Calculated properties

Experiment gives SiO2 (amorphous) an ionisation energy of 9.4 eV. A (10-10) slab of low quartz (silicon(IV) oxide) (10.0 Å thin film) was studied in PW91, where its ionization potential equals 8.02 eV. The (010) surface of In2GaP3 in Imm2 (12.1 Å film) was studied in HSE06@PBE, where its ionization potential equals 5.46 eV. Within PBE, a K4OI2(100) slab in I4/mmm, no. 139 (5.4 Å thin film) is found to have an ionization potential of 3.10 eV. Within PBEsol, a TiZrSr2O6(100) slab in I4/m, no. 87 (11.2 Å thin film) is found to have an ionization potential of 6.17 eV. Experimentally, PbTe (Fm-3m) has an ionisation energy of 5 eV (sum of gap and electron affinity). The (001) surface of rock-salt PbTe in Fm-3m (9.7 Å film) was studied in HSE06, where its ionization potential equals 4.76 eV. Within r2SCAN, a B4N2PAs(11-20) slab in P3m1, no. 156 (5.9 Å thin film) (remark: doubtful: the cells may differ in a second way, such as a distortion that only some of them made, so their differences needn't come from the stated change) is found to have an ionization potential of 5.50 eV. a rutile-type zirconium(IV) oxide(001) slab in P42/mnm, no. 136 (8.2 Å thin film) was studied in PBE, where its ionization potential equals 5.18 eV. Experiment gives the (110) surface of AlSb (F-43m) an ionisation energy of 5.15 eV (single crystal, (110) face, photoelectric threshold). a B3 aluminium antimonide(110) slab (8.7 Å thin film) was studied in PBEsol, where its ionization potential equals 4.90 eV. A 2D form of BAs (boron monoarsenide) in P63/mmc, no. 194 (layer count 1) was studied in LDA, where its ionization potential equals 5.02 eV. Within PBE+D3(BJ), a Mg2CaSb2(0001) slab in P-3m1, no. 164 (7.5 Å thin film) is found to have an ionization potential of 3.98 eV. Experimentally, CuInSe2 (I-42d) has an ionisation energy of 5.65 eV (single crystal, (011) face, photoelectron spectroscopy). Within PBE+D3(BJ), an alpha-copper indium selenide(110) slab (10.2 Å thin film) is found to have an ionization potential of 4.97 eV. Measurements on AlN (P63mc) find an ionisation energy of 9.5 eV (air-exposed epitaxial film, unchanged after sputter and anneal, synchrotron ARUPS). Within PW91, the (10-10) surface of wurtzite AlN in P63mc (13.5 Å film) is found to have an ionization potential of 5.70 eV.